Calculated properties

Crystal, Space group, Case, Method, Remark, Result, expt.
NbMoCN, P3m1, -, r2SCAN+rVV10, doubtful: it includes the strain energy of another functional's geometry, formation energy -0.56 eV per atom, -
VNbSc2O8, No. 119, on the lattice of Y2NbVO8, DFT-HSE06, -, computed smallest direct gap 4.506 eV, -
γ-gallium monoselenide, -, -, rev-vdW-DF2, -, computed band gap 0.63 eV, band gap = 2.0 eV
FeRuSr2O6, No. 12, -, DFT-HSE06, -, longest distance from O to its first shell of neighbours 2.000 Å, -
Ag5Ti2, No. 139, -, WC, doubtful: it includes the strain energy of another functional's geometry, formation energy -0.04 eV per atom, -
Ca2ScAgS4, P2/m, "+2.4% uniaxial strain along [100], other dimensions held", GLLB-SC, -, hole mass (harmonic mean over directions) 0.674 m_e, -
LaGaWO6, P312, -, PET-OMat-S (machine-learned potential), -, lowest optical phonon at the zone centre (negative if imaginary) 98.71 cm⁻¹, -
SnLi2GeTe4, No. 8, -, SevenNet-0 (machine-learned potential), -, formation energy -0.47 eV per atom, -